Computed values

BaMn2SbBi [P3m1], with the lattice vectors of CaMn2SbBi
functional: RPBE
theoretical band gap: 0.00 eV

ScIn3O6 [R3], +1.5% biaxial strain in the (0001) plane
functional: PET-OMat-S (machine-learned potential)
strain energy: 5.302 meV/atom
direction-averaged in-plane stress σip (positive for tension): 4.269 GPa

rhombohedral LaAlO3 [R-3c]
functional: HSEsol
theoretical band gap: 5.47 eV
expt.: band gap 5.6 eV (perovskite)

ordered Si0.5Ge0.5 [P6_3mc]
functional: LDA
remark: without LO-TO splitting
highest-frequency Γ mode without LO–TO splitting: 495 cm^-1
expt.: Si0.5Ge0.5 (diamond-type random alloy, Fd-3m): highest zone-centre phonon 490 cm⁻¹ (film, 300 K, Raman scattering)

face-centered cubic Pd
functional: PBEsol
B0: 204 GPa
expt.: bulk modulus 193 GPa (fcc, 298 K, from elastic constants)

vacancy-ordered double perovskite Rb2TeCl6 [Fm-3m], biaxially strained by -3.6% in the (001) plane
functional: PBE
minimum optical phonon frequency ω_min at the Γ point (imaginary modes negative): -30.73 cm^-1
mean electronic dielectric constant ε∞: 3.224
orientationally averaged refractive index in the long-wavelength limit: 1.796
extraordinary minus ordinary refractive index: -0.007
expt.: unstrained Rb2TeCl6 (Fm-3m): refractive index 1.867 (powder, at 589 nm, grain immersion in white light)

rock-salt TaC [Fm-3m]
functional: PBEsol
mean atomic volume: 11.0 A^3/atom
expt.: volume 11.04 Å³/atom (diffraction)

PbVP2O8 [C2/c]
functional: PBE+U
highest spin moment of any atom: 1.030 μB

MoMnNi2 [P4/mmm]
functional: r2SCAN
remark: not the ground state
magnetization M: 1.21 μB/atom

PtFe [Pm-3m]
functional: PBEsol
remark: not the ground state
mean atomic volume: 13.7 A^3/atom
expt.: PtFe (P4/mmm): volume 13.80 Å³/atom (diffraction)

NbMoN2 [P-3m1], at 5 GPa
functional: r2SCAN
mean atomic volume: 10.4 A^3/atom

NaAgGeO3 [Pmm2]
functional: MACE-MPA-0 (machine-learned potential)
minimum optical phonon frequency ω_min at the Γ point (imaginary modes negative): 37.65 cm^-1

Ga3Se2S [Cm]
functional: PBE+D3(BJ)
remark: doubtful
D_calc: 4.702 g/cc

ZrTiO4 [C2]
functional: PBEsol
D_calc: 2.154 g/cc
mean distance to the closest neighbouring atom: 1.865 Å
cell parameter a: 10.35 Å
b-axis lattice constant: 5.976 Å
cell parameter along the c axis: 10.12 Å
interaxial angle β in the conventional cell: 90.04 deg
expt.: ZrTiO4 (orthorhombic, Pbcn): density 5.15 g/cm³ (theoretical density from unit cell)

Pb3TiZr2O9 [Cmmm], at 12 GPa
functional: r2SCAN
mean atomic volume: 12.9 A^3/atom

NaYbS2 [R-3m]
functional: HSEsol
remark: 4f levels left out
theoretical minimum direct band gap: 4.241 eV